Computed values

HSE06 hybrid DFT predicts that a nanosheet of gray As (1 layer) has an electron affinity of 3.54 eV.
DFT (PBE) predicts that Ru$_{2}$GaP (P2$_{1}$, #4) has an energy of formation of -0.41 eV/atom.
DFT (PBEsol) gives MoP2 (Cmc21) a lattice constant a of 3.126 Å, a lattice constant b of 11.14 Å, a lattice constant c of 4.952 Å, a density of 6.078 g/cm³, a mean distance to the nearest neighbour of 2.264 Å and a shortest distance between two atoms of 2.162 Å. Experimentally, it has a = 3.13, b = 11.12 Å (single crystal, single-crystal X-ray diffraction, on the paper's own axes).
PBE+D3(BJ) gives a sheet of hexagonal GaTe (P63/mmc) (3 layers) an ionization energy of 4.70 eV. When GaTe (C2/m) is measured, the ionisation energy is 4.95 eV.
AM05 gives a neutral K vacancy (7-fold site) in K2PO3F (Pnma) (28-atom cell, from the pure elements) a defect formation energy of 5.21 eV.
DFT (PBE) gives Cs$_{2}$AgGaCl$_{6}$(11-20) surface (P-3m1, #164) (11.1 Å film) a computed band gap of 2.18 eV.
DFT (PBE) gives InAlP$_{2}$(11-20) surface (R3m, #160) (9.9 Å film) an electron affinity of 4.20 eV.
GFN1-xTB (tight binding) predicts that CoNi$_{2}$RuSi$_{8}$ (P4/mmm, #123) has a volume of 14.9 Å³/atom.
DFT (PBEsol) predicts that RbCd$_{4}$As$_{3}$ (C2/m, #12) has a lattice constant a of 7.747 Å, a lattice constant b of 4.475 Å, a lattice constant c of 12.50 Å, a density of 5.953 g/cm³, a mean distance to the nearest neighbour of 2.775 Å and a mean distance from Rb to its 12 nearest neighbours of 3.712 Å.
PBE+D4 predicts that the (10-10) surface of wurtzite ZnO (P63mc) (11.4 Å film) (remark: doubtful: it includes the strain energy of another functional's geometry) has a surface energy of 1.11 J/m2.
DFT-LDA predicts that NiFe(10-10) surface (R-3m, #166) (4.3 Å film) has a work function of 4.72 eV.
DFT (PBEsol) predicts that a neutral Pt vacancy (next to 6 Ga and 7 Pt) in Pt5Ga3 (Cmmm) (32-atom cell) has a density of states within about 0.4 eV of the Fermi level of 0.309 states/eV per atom.